Simulation summary

tetragonal Ba [No. 139]; r²SCAN; cell volume per atom: 65.1 Å3/atom; vs lab value: Ba (Im-3m): volume 62.50 Å³/atom (5 K, diffraction)
gallium phosphide (GaP), at 0.5 GPa; GGA-PBEsol; conduction-band effective mass: 0.32 mₑ; vs lab value: GaP (F-43m): electron mass 0.25 m_e (n-type, cyclotron mass, B along [100], pulsed-field cyclotron resonance)
B2 AlCo, +1.5% biaxial strain in the (111) plane; GGA-PBEsol; theoretical band gap E$_g$: 0.00 eV; vs lab value: unstrained AlCo (Pm-3m): band gap 0 eV (metallic, no gap)
TiRh2In [Fm-3m]; GGA-PBEsol; wavenumber of the lowest-lying optical phonon at the Brillouin zone centre (negative if imaginary): 141.6 cm^-1